Calculated properties

[DFT-PBEsol] Sc2InN3 (space group P-3m1): lattice constant a = 3.219 Å, lattice constant c = 7.771 Å, density = 5.877 g/cm³, mean distance to the nearest neighbour = 2.246 Å
[DFT-PBEsol] MgZnSSe (space group Pmm2), (010)-plane biaxial strain: +0.8%: lattice constant a = 3.987 Å, lattice constant b = 3.972 Å, lattice constant c = 5.711 Å, density = 3.685 g/cm³, mean distance to the nearest neighbour = 2.405 Å, shortest distance from Se to its first shell of neighbours = 2.440 Å
[DFT-PBEsol] B2 MgLa (space group Pm-3m): lattice constant a = 3.906 Å, density = 4.547 g/cm³, mean distance to the nearest neighbour = 3.383 Å [experimental value: a = 3.973 Å (CsCl type)]
[DFT-PBEsol] LiBaSb (space group P6_3/mmc): lattice constant a = 4.881 Å, lattice constant c = 8.935 Å, density = 4.792 g/cm³, mean distance to the nearest neighbour = 3.078 Å [experimental value: a = 4.898, c = 9.014 Å (293 K, diffraction)]
[DFT-PBEsol] rock-salt strontium oxide (space group Fm-3m): lattice constant a = 5.134 Å, density = 5.086 g/cm³, mean distance to the nearest neighbour = 2.567 Å, shortest distance from O to its first shell of neighbours = 2.567 Å, longest distance from O to its first shell of neighbours = 2.567 Å [experimental value: a = 5.15 Å (rock salt), density 5.1 g/cm³ (cubic, 298 K)]
[DFT-PBEsol] InAl3P4 (space group I-42m): lattice constant a = 5.568 Å, lattice constant c = 11.12 Å, density = 3.080 g/cm³, mean distance to the nearest neighbour = 2.387 Å
[DFT-PBEsol] CdZnS2 (space group P-4m2), 2 GPa: lattice constant a = 3.894 Å, lattice constant c = 5.616 Å, density = 4.718 g/cm³, mean distance to the nearest neighbour = 2.360 Å, shortest distance from S to its first shell of neighbours = 2.318 Å, longest distance from S to its first shell of neighbours = 2.489 Å
[DFT-PBEsol] elpasolite cesium silver bismuth chloride, 4 GPa: lattice constant a = 10.32 Å, density = 4.800 g/cm³, mean distance to the nearest neighbour = 2.764 Å, shortest distance from Cs to its first shell of neighbours = 3.651 Å, longest distance from Cs to its first shell of neighbours = 3.651 Å, change in volume = -9.508 % [experimental value: Cs2AgBiCl6 (Fm-3m) at ambient pressure: a = 10.751 Å (single crystal, 293 K, single-crystal X-ray diffraction)]
[DFT-PBEsol] Ruddlesden-Popper Sr2TiO4 (space group I4/mmm): lattice constant a = 3.879 Å, lattice constant c = 12.52 Å, density = 5.061 g/cm³, mean distance to the nearest neighbour = 2.101 Å, shortest distance from O to its first shell of neighbours = 1.939 Å, longest distance from O to its first shell of neighbours = 1.986 Å [experimental value: a = 3.885, c = 12.59 Å (powder diffraction), density 4.7 g/cm³]
[DFT-PBEsol] delafossite silver indium oxide: lattice constant a = 3.275 Å, lattice constant c = 18.83 Å, density = 7.255 g/cm³, mean distance to the nearest neighbour = 2.093 Å, shortest distance from In to its first shell of neighbours = 2.174 Å, longest distance from In to its first shell of neighbours = 2.174 Å [experimental value: a = 3.276, c = 18.875 Å (3-layer polytype, powder X-ray diffraction)]
[DFT-PBEsol] AlBP2 (space group P-4m2), (110)-plane biaxial strain: -0.75%: lattice constant a = 3.467 Å, lattice constant c = 5.175 Å, density = 2.663 g/cm³, mean distance to the nearest neighbour = 2.104 Å, shortest distance from Al to its first shell of neighbours = 2.304 Å, longest distance from Al to its first shell of neighbours = 2.304 Å
[rev-vdW-DF2] Ge2STe (space group R3m), -0.75% biaxial strain in the (0001) plane: lattice constant a = 3.982 Å, lattice constant c = 20.70 Å, density = 5.345 g/cm³, mean distance to the nearest neighbour = 2.695 Å, shortest distance from S to its first shell of neighbours = 2.591 Å, longest distance from S to its first shell of neighbours = 2.591 Å